formula, space group, case, experimental value, functional, cell volume per atom [Å³/atom]
IrClBr3, "Cc, monoclinic", -, -, r2SCAN+D3(BJ), 26.3
hcp Al, "P6_3/mmc, hexagonal", uniaxial [0001] strain of +0.8%, unstrained Al (Fm-3m): volume 16.41 Å³/atom (diffraction), HISS, 16.3
SrSnTeO6, "P312, trigonal", -, -, r²SCAN, 14.6
orthorhombic AgCNS, Pnnm, -, volume 20.16 Å³/atom (diffraction), HISS, 21.6